DFT results

ZnCoCr3AlSe8 [R3m] by MACE-MPA-0 (machine-learned potential) (remark: not the ground state) -> bulk modulus B0 67 GPa
Ni5RuAl6 [Cmmm] by PET-OMat-S (machine-learned potential) -> bulk modulus B0 164 GPa
Gd2Ti2O7 [C2/m] by CHGNet 0.3.0 (machine-learned potential) -> bulk modulus B0 104 GPa [lab value: Gd2Ti2O7 (Fd-3m): bulk modulus 176 GPa (high-pressure X-ray diffraction)]
LiNi3 [Pmm2] by r2SCAN -> bulk modulus B0 144 GPa
KB2BiO6 [R-3] by HSE06 -> bulk modulus B0 55 GPa
CoMnGe [P-62m] by r2SCAN (remark: doubtful: it relaxed to a cell whose proportions differ from the given one's by over 8%) -> bulk modulus B0 140 GPa
CaPb2S3 [P-3m1] by HISS -> bulk modulus B0 61 GPa
AlNi2NaSe4 [I-42m] by PET-OMat-S (machine-learned potential) -> bulk modulus B0 50 GPa
Sr2HfPbO6 [R3] by PBEsol -> bulk modulus B0 134 GPa
Y2C [R-3m] by CHGNet 0.3.0 (machine-learned potential) -> bulk modulus B0 39 GPa
Ru4OsCrHf6 [Immm] by PET-OMat-S (machine-learned potential) -> bulk modulus B0 180 GPa
Cs3KI4 [Cmmm] by r2SCAN -> bulk modulus B0 10 GPa
NiIr2 [Cmcm] by MACE-MPA-0 (machine-learned potential) -> bulk modulus B0 326 GPa
HgZn2CdSe3Te [Cc] by PET-OMat-S (machine-learned potential) -> bulk modulus B0 45 GPa
Sn3ZrO [Pm-3m] by vdW-DF2 -> bulk modulus B0 56 GPa
Ag3Mn [Pm-3m] by r2SCAN (remark: not the ground state) -> bulk modulus B0 100 GPa
Ge6SSe3Te2 [P3m1] by PET-MAD-S 1.6 (machine-learned potential) -> bulk modulus B0 32 GPa
ZrHfS3Se [Pm] by r2SCAN+D3(BJ) -> bulk modulus B0 37 GPa
Al2ZnSnN4 [Pm] by PET-OMAD-S (machine-learned potential) -> bulk modulus B0 168 GPa
L12 Pd3Ti by HISS -> bulk modulus B0 203 GPa
Mn4Se3S [P-43m] by SevenNet-0 (machine-learned potential) (remark: not the ground state) -> bulk modulus B0 55 GPa
AlTe [Fm-3m] by MACE-MPA-0 (machine-learned potential) -> bulk modulus B0 37 GPa
Fe2MnSi3 [Cmmm] by PET-OMat-S (machine-learned potential) -> bulk modulus B0 171 GPa
AlNi [R-3m] by r2SCAN -> bulk modulus B0 160 GPa [lab value: AlNi (Pm-3m): bulk modulus 158 GPa]